First-principles data

* BC8 germanium: r2SCAN meta-GGA mean atomic volume 21.1 Å3/atom [expt.: Ge (Fd-3m): volume = 22.64 Å³/atom (298 K, diffraction)]
* EuNiSn3 in I4mm, under biaxial strain of -1.6% in the (001) plane: PET-OMat-S (machine-learned potential) mean atomic volume 24.0 Å3/atom
* Nb3Si2 in P4/mbm: MACE-MPA-0 (machine-learned potential) mean atomic volume 15.7 Å3/atom
* Na2LiNiH6 in Fm-3m: PET-OMat-S (machine-learned potential) mean atomic volume 8.9 Å3/atom